First-principles data

Sr2CuWO6 (I4/m)
functional: r²SCAN
largest local spin magnetic moment μ_spin: 0.708 μ_B
observed: ordered moment 0.57 μB (for Cu, at 3 K, by neutron diffraction, on a powder)

InAl5As6 (R3), V_As⁰ (site 3 of 4), supercell size: 24 atoms
functional: MS0
largest local spin magnetic moment μ_spin: 0.077 μ_B